Simulation summary

r2SCAN meta-GGA predicts that Ti3C2Si in P63/mmc, #194 (+3% biaxial strain parallel to (10-10)) has an atomic volume of 12.6 Å^3/atom. In the lab, unstrained Ti3C2Si (P63/mmc) shows a volume of 11.96 Å³/atom (diffraction). r2SCAN meta-GGA predicts that SnSe in F-43m, #216 has an atomic volume of 37.9 Å^3/atom. As measured, SnSe (Fm-3m) has a volume of 27.27 Å³/atom (diffraction).